Calculated properties

Compound	Symmetry	System	Functional	Remark	Result	measured
HfRu$_{3}$Nb$_{2}$N$_{6}$	P3m1	-	MACE-MPA-0 (machine-learned potential)	doubtful: it relaxed to a cell whose proportions differ from the given one's by over 8%	lowest Γ-point phonon frequency excluding acoustic modes (imaginary reported as negative) -87.36 cm-1	-
B2 CoTi	Pm-3m	-	DFT-PBEsol	-	C12 152.7 GPa; C44 64.82 GPa; maximum site-projected spin moment 0.706 μ_B; Poisson's ratio (Hill) 0.364; isotropic aggregate V$_{P}$ 5.990 km/s; polycrystalline shear wave velocity 2.767 km/s	C12 = 129 GPa (rectangular parallelepiped resonance), C44 = 68 GPa (rectangular parallelepiped resonance)
MnCuInAl	P4mm	-	DFT-PBE	-	magnetic moment per atom 0.65 μ_B/atom	-
La$_{2}$Ru$_{3}$Pt$_{3}$B$_{4}$	P6/mmm	-	PET-OMat-S (machine-learned potential)	-	bulk elastic modulus 198 GPa	-
ordered Mg$_{0.375}$Cd$_{0.625}$O	Pm	-	HSE06@PBE	-	calculated band gap 1.66 eV	-
MgCdIn$_{4}$S$_{8}$	F$\bar{4}$3m	-	PET-OMAD-S (machine-learned potential)	-	bulk elastic modulus 68 GPa	-
trigonal Te	P3$_{2}$21	uniaxially strained by +1.6% along [1$\bar{1}$00], zero transverse strain	revPBE	-	energy relative to the unstrained structure 1.102 meV atom⁻¹; uniaxial stress (tension positive) 0.173 GPa	-
CdTiH$_{3}$F$_{3}$	Pmmm	uniaxially strained by -1.2% along [010]	SevenNet-0 (machine-learned potential)	-	volume per atom 17.7 Å^3/atom	-
CeYCo6B4	P6/mmm	+3% biaxial strain in the (0001) plane	PET-OMat-S (machine-learned potential)	-	volume per atom 11.2 Å^3/atom	-
Zr4HfO10	Immm	at 12 GPa	DFT-HSE06	-	calculated minimum direct band gap 5.279 eV	-
TiPBr	P3m1	-0.5% biaxial strain in the (0001) plane	DFT-HSE06	-	calculated band gap 1.73 eV	-
Ga$_{2}$AlSb$_{3}$	Imm2	-	DFT-PBEsol	-	m$_{h}$* (harmonic average over directions) 0.071 m_e	-
VWCN	R3m	-	PW91	doubtful: it includes the strain energy of another functional's geometry	formation enthalpy -0.48 eV atom⁻¹	-
SnPtS$_{4}$	P2/m	-	PBE+D3(BJ)	-	lattice constant a 5.300 Å; b 3.632 Å; c-axis lattice parameter 6.257 Å; density 6.096 g/cm3; mean NN distance 2.430 Å; conventional unit cell angle β 90.77 °	-
CaSn	Cmcm	-	DFT-r2SCAN	-	density 4.334 g/cm3; mean NN distance 3.090 Å; lattice constant a 4.823 Å; b 11.53 Å; c-axis lattice parameter 4.376 Å; mean bond length between the Sn site and its 9 nearest neighbours 3.255 Å	a = 4.81, b = 11.54, c = 4.35 Å (base-centered orthorhombic Cmcm, single crystal, single-crystal X-ray diffraction, on the paper's own axes)
IrCu$_{5}$	R$\bar{3}$m	-	DFT-PBEsol	-	formation enthalpy 0.43 eV atom⁻¹	-
LiCo6B4	P-6m2	on the lattice of LiCo6P4	rSCAN	doubtful: a control may not isolate what it is meant to, or may not be quite as described	magnetic moment per atom 0.52 μ_B/atom	-
BaSrZr$_{2}$O$_{6}$	P4/mmm	(001) biaxial strain, ε = +2%	DFT-r2SCAN	-	calculated band gap 3.63 eV	-
ZrPtAs$_{2}$Cl$_{2}$	P2/m	-	DFT-PBE	doubtful: it includes the strain energy of another functional's geometry	formation enthalpy -0.45 eV atom⁻¹	-
Cs$_{2}$Pb$_{2}$ClBr$_{5}$	Fmm2	(010) biaxial strain, ε = -1.6%	DFT-PBEsol	-	lattice constant a 10.99 Å; b 11.99 Å; c-axis lattice parameter 11.30 Å; density 4.973 g/cm3; mean NN distance 3.019 Å; shortest center-to-vertex distance in the Br coordination polyhedron 2.934 Å	-
rhombohedral InSe	-	(0001) biaxial strain, ε = +0.5%	PET-MAD-S 1.6+D3(BJ) (machine-learned potential)	without LO-TO splitting	top zone-centre optical mode 232 cm-1	unstrained InSe (gamma (layered), R3m): highest zone-centre phonon = 227 cm⁻¹ (Raman)
Ba$_{2}$ZrTiO$_{6}$	P4/mmm	-	DFT-PBE	-	volume per atom 14.2 Å^3/atom	-
Rb$_{2}$AgAsO$_{4}$	P2$_{1}$/m	-	DFT-PBEsol	-	formation enthalpy -1.37 eV atom⁻¹	-
Cu2ZnZrS4	I-4	-	PET-OMat-S (machine-learned potential)	-	volume per atom 20.2 Å^3/atom	-